HSE06 hybrid DFT gives WMnPd14 in P4/mmm, No. 123 a density of states within about 0.4 eV of the Fermi level of 0.621 states/eV per atom, a spin polarisation near the Fermi level of -14.29 % and a largest spin moment on one atom of 4.451 μB.
BLYP gives a Ca_Pt center in PtCoO2 in R-3m, No. 166 (7.69% Ca substitution) a density of states within about 0.4 eV of the Fermi level of 0.208 states/eV per atom.
HSE06 hybrid DFT gives BaYMnS4 in P21/m, No. 11 a density of states within about 0.4 eV of the Fermi level of 0.059 states/eV per atom, a spin polarisation near the Fermi level of 98.86 % and a largest spin moment on one atom of 3.754 μB.
DFT (PBEsol) predicts that a Ga_Sn center (site 4 of 6) in AuCuInSn3 in P3m1, No. 156 (1/18 substitution) has a density of states within about 0.4 eV of the Fermi level of 0.387 states/eV per atom.
r2SCAN-L predicts that a Ge_P center (site 2 of 2) in In5P3As2 in C2/m, No. 12 (1/9 substitution) has a density of states within about 0.4 eV of the Fermi level of 0.477 states/eV per atom.
DFT-LDA predicts that ZrRhCuSi2 in F222, No. 22 has a density of states within about 0.4 eV of the Fermi level of 0.494 states/eV per atom.
optB88-vdW gives a Rh_Hf^0 center in YHf2Rh3 in P4/mmm, No. 123 (24-atom simulation cell) a density of states within about 0.4 eV of the Fermi level of 0.724 states/eV per atom.
DFT-LDA predicts that a Nb_Ti center in TiRuPtAl in P4mm, No. 99 (1/8 substitution) has a density of states within about 0.4 eV of the Fermi level of 0.672 states/eV per atom.
DFT-LDA predicts that LiPdH in P4/mmm, No. 123 has a density of states within about 0.4 eV of the Fermi level of 0.142 states/eV per atom.
DFT (PBEsol) gives TaWMoCo9 in R3m a density of states within about 0.4 eV of the Fermi level of 0.916 states/eV per atom.
optB88-vdW gives a Ta_Pt center in PtIn2 in Fm-3m, No. 225 (1/8 substitution) a density of states within about 0.4 eV of the Fermi level of 0.458 states/eV per atom.
r2SCAN meta-GGA predicts that GaAl3N2As2 in P1, No. 1 has a density of states within about 0.4 eV of the Fermi level of 0.041 states/eV per atom.
SCAN+rVV10 gives TaCo2Al in Fm-3m a density of states within about 0.4 eV of the Fermi level of 0.205 states/eV per atom and a largest spin moment on one atom of 1.162 μB. When it is measured, the ordered moment is 0.75 μB (for Co).
HSE06 hybrid DFT gives a Bi_Si center (site 1 of 7) in Sn3Si7 in Imm2, No. 44 (1/21 substitution) a density of states within about 0.4 eV of the Fermi level of 0.126 states/eV per atom.
r2SCAN+SOC gives a Ta_Au center in A15 V3Au (1/8 substitution) a density of states within about 0.4 eV of the Fermi level of 1.225 states/eV per atom.
HISS gives W3AgRh8 in P1, No. 1 (well-separated dopants) (remark: doubtful: the average over energy may be far from the value at the Fermi level itself, and can even change the other way) a density of states within about 0.4 eV of the Fermi level of 0.419 states/eV per atom.